crystal	symmetry	system	method	result	measured
rhombohedral Hf2Mo2C3	R3m, No. 160	-	PW91	electronic DOS in a window of about ±0.2 eV centered on the Fermi energy 0.559 states/eV per atom	-
Li6BiAs	P4/mmm	-	DFT (PBEsol)	lowest optical phonon frequency at Γ (imaginary shown as negative) 38.46 cm⁻¹	-
hexagonal AlCu	P-6m2, No. 187	(0001) in-plane biaxial strain of +2.4%	DFT-LDA	mean atomic volume 13.3 Å³/atom	unstrained AlCu (C2/m): volume 14.03 Å³/atom (diffraction)
orthorhombic TiHf2VO8	Pmmm, No. 47	in the unit cell of TiHf2NbO8	r2SCAN meta-GGA	net magnetic moment μ 0.08 Bohr magnetons per atom	-
trigonal SnZr2WS8	P3m1, No. 156	-	DFT-LDA	electronic DOS in a window of about ±0.4 eV centered on the Fermi energy 0.217 states/eV per atom	-
trigonal ordered AlP0.5Sb0.5	P3m1, No. 156	-	PET-MAD-S 1.6+D3(BJ) (machine-learned potential)	lowest optical phonon frequency at Γ (imaginary shown as negative) 75.85 cm⁻¹	-
monoclinic InGaSTe	Pm, No. 6	(001) in-plane biaxial strain of +0.8%	AM05	direction-averaged hole mass mh (harmonic mean) 1.454 mₑ	-
orthorhombic CrMnSi2	Pmn21, No. 31	-	PET-OMat-S (machine-learned potential)	formation energy per atom -0.25 eV atom⁻¹	-
monoclinic BiSb3Se2Te4	Cm, No. 8	+0.75% strain applied along the [010] axis	rev-vdW-DF2	total energy per atom referenced to zero strain 0.323 meV per atom; stress along the uniaxial loading direction (positive for tension) 0.383 GPa	-
rhombohedral Hg2AsI	R-3m, No. 166	-	PET-MAD-S 1.6 (machine-learned potential)	C44 7.31 GPa; Poisson's ratio from the Hill-averaged bulk and shear moduli 0.437; polycrystalline longitudinal sound velocity 2.359 km s⁻¹; aggregate shear-wave velocity VS 0.791 km s⁻¹; Debye temperature from elastic constants 88.47 K	-
1T-iron(II) chloride	-	1T-type starting structure, octahedral coordination	rev-vdW-DF2	density 3.465 g/cm3; mean nearest-neighbour (NN) spacing 2.449 Å; lattice parameter a 3.472 Å; c 5.819 Å; d_min(Fe–any atom) 2.449 Å	FeCl2 (lawrencite, R-3m): density 3.16 g/cm³ (specific gravity)
defect chalcopyrite zinc selenogallate	-	(001) in-plane biaxial strain of -1%	DFT (PBE)	direction-averaged hole mass mh (harmonic mean) 0.274 mₑ	-